Calculated properties

Calculations on tetragonal YCd4SbO4 in P4/mmm, no. 123 (at 7.5 GPa) with PET-OMAD-S (machine-learned potential) (remark: without LO-TO splitting) yield a top zone-centre optical mode of 460 cm^-1.
With PET-OMat-S (machine-learned potential), we obtain for SrZrO3 in P63/mmc an atomic volume of 15.1 Å^3/atom. As measured, SrZrO3 (Pnma) has a volume of 13.79 Å³/atom (diffraction).
Calculations on a sheet of SnZrSe2Te2 with BLYP yield a computed energy gap of 0.00 eV.
Calculations on rhombohedral InAlO3 in R32, no. 155 with DFT (LDA) yield a CBM effective mass of 0.27 m₀.
With DFT (LDA), we obtain for trigonal WMoN2 in P3m1, no. 156 a cell parameter a of 2.903 angstrom, a unit-cell parameter c of 6.263 angstrom, a ρ of 11.18 g/cc and an average distance from each atom to its closest neighbor of 1.971 angstrom.
Calculations on spinel Y2CdS4 in Fd-3m (-1.5% biaxial strain in the (001) plane) with DFT (LDA) yield a directional harmonic mean hole mass ⟨1/m_h*⟩⁻¹ of 0.460 m₀, an energy relative to the unstrained structure of 2.525 meV/atom and a mean in-plane normal stress in the tension-positive convention of -1.120 GPa.
Calculations on Mg6ZnO7 in C2/m with DFT-PBEsol yield a cell parameter a of 9.892 angstrom, a unit cell dimension b of 2.985 angstrom, a unit-cell parameter c of 8.948 angstrom, a ρ of 4.083 g/cc, an average distance from each atom to its closest neighbor of 2.101 angstrom and a β angle of the conventional unit cell of 95.75 degrees.
Calculations on AgAuHgSiSe4 in I-4 with PET-OMAD-S (machine-learned potential) yield a formation energy of -0.17 eV per atom.
With PET-OMat-S (machine-learned potential), we obtain for rhombohedral SrHfH6 in R-3m, no. 166 (remark: without LO-TO splitting) a top zone-centre optical mode of 1415 cm^-1.
With DFT-r2SCAN, we obtain for orthorhombic Sn3SiO8 in Pmmm, no. 47 (remark: doubtful: it includes the strain energy of another functional's geometry) a formation energy of -1.96 eV per atom.
Calculations on GaBNP in P-6m2 (at 1 GPa) with PBEsol+D3(BJ) yield an atomic volume of 14.3 Å^3/atom.
With r²SCAN+D3(BJ), we obtain for monoclinic In4Ga4SSe7 in Pm, no. 6 (+2.4% uniaxial strain along [010]) a cell parameter a of 6.632 angstrom, a unit cell dimension b of 3.952 angstrom, a unit-cell parameter c of 16.43 angstrom, a ρ of 5.103 g/cc, an average distance from each atom to its closest neighbor of 2.532 angstrom and a shortest In–X distance (X in the first shell) of 2.607 angstrom.